Simulation summary

AuCu (#221) (-1.2% biaxial strain parallel to (001)) was studied in AM05, where its density of states within about 0.2 eV of the Fermi level equals 0.294 states/eV per atom, its mean Fermi velocity equals 11.10 10⁵ m/s and its mean in-plane stress, positive in tension equals 0.621 GPa. Hf4AuCu2Ga (R-3m) was studied in SOGGA, where its density of states within about 0.2 eV of the Fermi level equals 0.885 states/eV per atom. PbGeAs2 (I-42d) (on the lattice of CdGeAs2) was studied in mBEEF, where its density of states within about 0.2 eV of the Fermi level equals 0.361 states/eV per atom. Within WC, fluorite-type AuIn2 (+1.5% [111] uniaxial strain, lateral dimensions fixed) is found to have a density of states within about 0.2 eV of the Fermi level of 0.347 states/eV per atom and a mean Fermi velocity of 11.54 10⁵ m/s. Within LAK, ordered TiSe1.5Te0.5 (#156) (at the lattice parameters of Mo2Se3Te) is found to have a density of states within about 0.2 eV of the Fermi level of 0.479 states/eV per atom. LuFe2 (#227) was studied in r²SCAN+rVV10, where its density of states within about 0.2 eV of the Fermi level equals 0.991 states/eV per atom, its spin polarisation near the Fermi level equals -44.55 % and its largest spin moment on one atom equals 2.256 μB. As measured, it has an ordered moment of 1.67 μB (for Fe, polarized neutron scattering). Within WC, NiIrCu6 (P4/mmm) (+1% biaxial strain in the (001) plane) is found to have a density of states within about 0.2 eV of the Fermi level of 0.712 states/eV per atom. Mg4Pt2GaSn (#187) (uniaxial [1-100] strain of +1%) was studied in DFT (LDA), where its density of states within about 0.2 eV of the Fermi level equals 0.187 states/eV per atom. Co3Ni3Sn2 (R3m) was studied in DFT-PBEsol (remark: doubtful: the average over energy may be far from the value at the Fermi level itself, and can even change the other way), where its density of states within about 0.2 eV of the Fermi level equals 1.432 states/eV per atom. La2FeGe4 (#38) was studied in DFT (r2SCAN), where its density of states within about 0.2 eV of the Fermi level equals 0.410 states/eV per atom, its spin polarisation near the Fermi level equals -22.17 % and its largest spin moment on one atom equals 2.379 μB. NbWAl2Rh2 (#44) was studied in DFT-PBEsol, where its density of states within about 0.2 eV of the Fermi level equals 0.867 states/eV per atom, its shear modulus (Hill average) equals 101.8 GPa, its Young's modulus (Hill average) equals 265.7 GPa, its Poisson's ratio (Hill average) equals 0.306, its longitudinal speed of sound in a polycrystal equals 5.976 km/s and its transverse speed of sound in a polycrystal equals 3.162 km/s. Ta3Mo4 (#160) was studied in DFT (r2SCAN), where its density of states within about 0.2 eV of the Fermi level equals 0.502 states/eV per atom and its energy relative to the I4/mmm structure equals 57.39 meV/atom. Within DFT-PBEsol, Sc2Si3 (#71) (at the lattice parameters of Sc2Ge3) is found to have a density of states within about 0.2 eV of the Fermi level of 0.418 states/eV per atom. Within BEEF-vdW, TaCo (#62) is found to have a density of states within about 0.2 eV of the Fermi level of 0.717 states/eV per atom. Within rev-vdW-DF2, BaSn2 (#191) is found to have a density of states within about 0.2 eV of the Fermi level of 0.515 states/eV per atom. InTa3Bi5 (#191) (-3% (10-10) biaxial strain, out-of-plane dimension fixed) was studied in rev-vdW-DF2, where its density of states within about 0.2 eV of the Fermi level equals 0.533 states/eV per atom. Within DFT (r2SCAN), UAuGa (#194) is found to have a density of states within about 0.2 eV of the Fermi level of 0.667 states/eV per atom, a spin polarisation near the Fermi level of 46.55 % and a largest spin moment on one atom of 2.509 μB. Within DFT-PBEsol, Cd2Cu2PAs (P-6m2) (on the lattice of Ca2Cu2PAs) is found to have a density of states within about 0.2 eV of the Fermi level of 0.307 states/eV per atom. Within rVV10, Ga2Sc2Se3Te3 (P2/m) is found to have a density of states within about 0.2 eV of the Fermi level of 0.249 states/eV per atom, a shear modulus (Hill average) of 17.43 GPa, a Young's modulus (Hill average) of 44.55 GPa and a Poisson's ratio (Hill average) of 0.278. PdAuAg2Sn6 (#3) was studied in mBEEF, where its density of states within about 0.2 eV of the Fermi level equals 0.381 states/eV per atom. Within vdW-DF-cx, Ti3Co7 (#12) (at 10 GPa) is found to have a density of states within about 0.2 eV of the Fermi level of 1.060 states/eV per atom. Within DFT (LDA), Fe5Si (#164) is found to have a density of states within about 0.2 eV of the Fermi level of 0.842 states/eV per atom, a spin polarisation near the Fermi level of -19.12 % and a largest spin moment on one atom of 2.324 μB. CdAg3 (#194) (+1.5% biaxial strain parallel to (0001)) was studied in hybrid DFT (HSE06), where its density of states within about 0.2 eV of the Fermi level equals 0.208 states/eV per atom. Ta5VSi4 (#83) was studied in DFT (r2SCAN), where its density of states within about 0.2 eV of the Fermi level equals 0.603 states/eV per atom.